Calculations on YNbSe4 [No. 15] (-1% equibiaxial strain in (010)) with TASK yield a calculated smallest direct gap of 0.609 eV.

With hybrid DFT (HSE06), we obtain for Sn3GeO8 [P-4m2] (at 10 GPa) a calculated smallest direct gap of 4.090 eV.

Calculations on zinc-blende ZnTe with SCAN yield a calculated smallest direct gap of 1.560 eV. Experiment gives ZnTe (F-43m) a band gap of 2.26 eV.

With DFT (r2SCAN), we obtain for InAlGa2P4 [Amm2] a calculated smallest direct gap of 1.729 eV.